Calculations on rhombohedral perovskite mercury titanate (R3̄c, rhombohedral) (-1% [11̄00] uniaxial strain) with DFT-PBE yield a calculated smallest direct gap of 1.485 eV.
Calculations on CsTlBr2 (P-3m1) with PBE0@PBE yield a calculated smallest direct gap of 4.899 eV.
With HSEsol+SOC, we obtain for ordered Sc₀.₅Al₀.₅N (R3̄m, rhombohedral) a calculated smallest direct gap of 3.857 eV.
Calculations on GaAl2P3 (I-4m2) with DFT-PBEsol yield a calculated smallest direct gap of 1.730 eV.
Experiment gives SnS0.75Se0.25 (alloy, orthorhombic, Pnma) a smallest direct gap of 1.2 eV (film, UV-Vis transmission). Calculations on Sn4S3Se (Imm2) (-3% uniaxial strain along [100]) with HSE06@PBE (remark: doubtful: the step to a band edge, which was taken from another method's bands, may not hold here) yield a calculated smallest direct gap of 0.674 eV.
As measured, B (amorphous) has a smallest direct gap of 2.08 eV (298 K, onset of direct absorption, tentative assignment, 0.37 um film, optical absorption). Calculations on α-boron ((101̄0)-plane biaxial strain: -0.8%) with DFT-HSE06 yield a calculated smallest direct gap of 2.365 eV.
Calculations on Sc2Al3BN6 (P3m1) with DFT-HSE06 yield a calculated smallest direct gap of 3.675 eV.
In the lab, Si3N4 (cubic spinel, Fd-3m) at ambient pressure shows a band gap of 4.8 eV (powder, soft X-ray absorption and emission spectroscopy). With PBEsol+D3(BJ), we obtain for γ-silicon nitride (P = 20 GPa) a calculated smallest direct gap of 3.570 eV.
Calculations on a sheet of GeBi2Te4 with HSE06@PBE yield a calculated smallest direct gap of 1.502 eV.
Calculations on AlBN₂ (P3m1, trigonal) (P = 16 GPa) with GW (G₀W₀@PBE) yield a calculated smallest direct gap of 7.153 eV.
With HSE06@PBE, we obtain for Ta₃N₅ (tantalum(V) nitride) (Imm2, orthorhombic) ((001)-plane biaxial strain: -1.5%) a calculated smallest direct gap of 2.671 eV.
Calculations on GeSi₂N₄ (Pm, monoclinic) with HSE06@PBE yield a calculated smallest direct gap of 5.387 eV.
With GLLB-SC, we obtain for Cu2GaAlSe4 (I-4) (+1.5% uniaxial strain along [100]) a calculated smallest direct gap of 1.642 eV.
Experiment gives BAs (F-43m) a smallest direct gap of 4.12 eV (zinc blende, 300 K, spectroscopic ellipsometry). With WC, we obtain for c-boron arsenide a calculated smallest direct gap of 3.272 eV.
With GW (G₀W₀@PBEsol), we obtain for AlB₂N₃ (Cmc2₁, orthorhombic) (P = 16 GPa) a calculated smallest direct gap of 6.307 eV.
Calculations on Cd4SSe3 (Pm) with DFT-PBE yield a calculated smallest direct gap of 0.583 eV.
With HSE06@PBE, we obtain for ordered Sn₀.₂₅Ge₀.₂₅Si₀.₅O₂ (P1, triclinic) ((001)-plane biaxial strain: +1.5%) a calculated smallest direct gap of 4.888 eV.
Measurements on unstrained AlAs (F-43m) find a smallest direct gap of 3.0 eV (298 K). Calculations on WZ aluminum arsenide (-3.6% [112̄0] uniaxial strain, lateral dimensions fixed) with HSE06@PBE yield a calculated smallest direct gap of 2.590 eV.
With DFT-HSE06, we obtain for In3GaSe2S2 (P3m1) a calculated smallest direct gap of 1.330 eV.
In experiments on AlP (F-43m), the smallest direct gap is 3.56 eV (300 K). Calculations on 2H-aluminium phosphide with DFT-r2SCAN yield a calculated smallest direct gap of 2.929 eV.
Calculations on HfSi₃O₈ (P2, monoclinic) (+1.5% biaxial strain parallel to (001), zero out-of-plane strain) with DFT-PBE yield a calculated smallest direct gap of 4.407 eV.
Experimentally, BN (hexagonal (layered), P63/mmc) has a smallest direct gap of 6.42 eV (film, 300 K, photocurrent excitation spectroscopy). Calculations on h-boron nitride (+1.5% [0001] uniaxial strain, lateral dimensions fixed) with DFT (LDA) yield a calculated smallest direct gap of 3.482 eV.
Calculations on ZrSn₃S₈ (R3̄m, rhombohedral) with AM05 yield a calculated smallest direct gap of 0.695 eV.
Calculations on Al₄NPAs₂ (Cm, monoclinic) ((001)-plane biaxial strain: -3%) with r2SCAN+rVV10 yield a calculated smallest direct gap of 0.301 eV.
Experiment gives AlN (F-43m) a smallest direct gap of 5.93 eV (film, spectroscopic ellipsometry). Calculations on AlN (Fm-3m) (+2.4% shear strain between [001] and [110]) with GW (G₀W₀@PBE) yield a calculated smallest direct gap of 6.963 eV.
In experiments on BeSe (zincblende, F-43m), the smallest direct gap is 5.5 eV (direct gap at zone centre). Calculations on wurtzite beryllium selenide with GW (G₀W₀@PBE) yield a calculated smallest direct gap of 5.375 eV.
With PBE+D3(BJ), we obtain for SiS2-type beryllium iodide (+1.6% [001] uniaxial strain) a calculated smallest direct gap of 4.019 eV.
Calculations on Ba₄PbZr₅O₁₅ (Cmmm, orthorhombic) with r2SCAN0 yield a calculated smallest direct gap of 5.949 eV.
Calculations on ordered CdSe₀.₅Te₀.₅ (P3m1, trigonal) with rSCAN yield a calculated smallest direct gap of 0.610 eV.
With PBE+rVV10L, we obtain for Cd2WGeO6 (R3) a calculated smallest direct gap of 1.559 eV.
With DFT-r2SCAN, we obtain for ordered Ge₀.₅Sn₂.₅N₄ (F4̄3m, cubic) a calculated smallest direct gap of 0.807 eV.
Calculations on Sn2Si3 (Cm) (+2% biaxial strain in the (001) plane, other dimensions held) with DFT-r2SCAN yield a calculated smallest direct gap of 0.261 eV.